| compound | symmetry | case | functional | remark | result | lab value |
|---|---|---|---|---|---|---|
| quartz (silica) | P3₂21 | - | DFT (LDA) | - | mean electronic relative permittivity 2.497; long-wavelength refractive index (mean over directions) 1.580; birefringence (extraordinary less ordinary index) 0.010 | electronic permittivity 2.4 (α-quartz), refractive index 1.544 (quartz, at 589 nm, birefringent), size of the birefringence 0.009 (quartz, amethyst quartz) |
| CdTiNSb | P3m1 | on the lattice of HgTiNSb | DFT (PBE) | - | calculated band gap 0.60 eV | - |
| monoclinic HfZr₂TiO₈ | Pm | +0.5% uniaxial deformation along [001] | DFT (LDA) | - | calculated smallest direct gap 3.600 eV | - |
| HfAgSn | P-62m | - | optB86b-vdW | - | calculated band gap 0.00 eV | - |
| trigonal YGaAlN₃ | P3m1 | - | DFT (PBEsol) | doubtful: the cell is unstable against strain in DFT | bulk modulus 204 GPa | - |
| MnCoPd3Ni3 | P-4m2 | +1.5% biaxial strain in the (100) plane | DFT (PBEsol) | - | density of states within about 0.2 eV of the Fermi level 1.143 states/eV per atom; spin polarisation near the Fermi level -63.41 %; largest spin moment on one atom 3.509 μB; energy relative to the unstrained cell 3.175 meV/atom; mean in-plane stress, positive in tension 2.700 GPa | - |
| zinc blende hafnium carbide | - | - | HSE06@PBE | - | calculated band gap 1.06 eV | - |
| NbWMo2Se8 | P3m1 | at 6 GPa | GFN1-xTB (tight binding) | - | density of states within about 0.4 eV of the Fermi level 0.291 states/eV per atom | - |
| Ag2MnNiO4 | C2/c | - | PBE+U | - | volume 11.7 Å³ per atom | - |
| tetragonal MoAl₃ | P4/mmm | - | DFT (r2SCAN) | - | volume 15.5 Å³ per atom | MoAl3 (Cm): volume 15.11 Å³/atom (diffraction) |
| monoclinic Ge₃Si₅C₄ | Pm | at a pressure of 10 GPa | DFT (PBEsol) | - | calculated band gap 0.00 eV | - |
| orthorhombic CuHfTiAs₃ | Pmm2 | - | PET-OMat-S (machine-learned potential) | - | bulk modulus 109 GPa | - |
| PdNi3Si4 | Pm | - | MACE-MPA-0 (machine-learned potential) | - | bulk modulus 159 GPa | - |
| orthorhombic Mg₂ZnO₃ | Immm | biaxially strained by -0.8% in the (010) plane | DFT (PBEsol) | - | static dielectric constant 13.3 | - |
| monoclinic Mg₅AgAuZn₅ | Pm | -1.5% biaxial (010) strain at constant perpendicular cell length | DFT (PBEsol) | - | energy relative to the unstrained cell 3.748 meV/atom; mean in-plane stress, positive in tension -2.121 GPa | - |
| brownmillerite-type Sr₂In₂O₅ | - | -0.8% uniaxial deformation along [100] | HSE06@PBE | - | calculated smallest direct gap 2.317 eV | - |
| trigonal Zn₄S₃Se | P3m1 | - | DFT (PBEsol) | - | lattice constant a 3.835 Å; lattice constant c 12.57 Å; density 4.530 g/cm³; mean distance to the nearest neighbour 2.334 Å; shortest distance from S to its first shell of neighbours 2.316 Å; longest distance from S to its first shell of neighbours 2.338 Å | - |
| tetragonal Al₂PAs | P4̄m2 | - | PET-OMat-S (machine-learned potential) | - | energy relative to the Cm structure -0.09 meV/atom | - |
| Hf3Zr2CN4 | Immm | +1.2% biaxial strain in the (001) plane | DFT (PBEsol) | - | longest distance from Zr to its first shell of neighbours 2.295 Å; strain normal to the (001) plane -0.760 % | - |
| tetragonal TiWRuPt | P4mm | - | PET-OMat-S (machine-learned potential) | - | lowest optical phonon at the zone centre (negative if imaginary) 93.65 cm⁻¹ | - |
| triclinic H₂ZnSO₅ | P1̄ | biaxially strained by -3.6% in the (100) plane | DFT (LDA) | - | hole mass (harmonic mean over directions) 2.001 m_e | - |
| moissanite-6H (silicon carbide) | - | initial structure: P63mc, variant 2 | DFT (LDA) | doubtful: it includes the strain energy of another functional's geometry | energy relative to the P3m1 structure -0.11 meV/atom | - |
| Cd2SSe | P3m1 | on the lattice of Hg2SSe | DFT (PBE) | - | elastic constant C33 72.98 GPa; elastic constant C44 14.20 GPa; Poisson's ratio (Hill average) 0.325; longitudinal speed of sound in a polycrystal 3.619 km/s; transverse speed of sound in a polycrystal 1.842 km/s; elastic Debye temperature 200.2 K | - |
| hcp Fe | P63/mmc | - | SevenNet-l3i5 (machine-learned potential) | - | volume 10.3 Å³ per atom | Fe (Im-3m): volume 11.77 Å³/atom (300 K, diffraction) |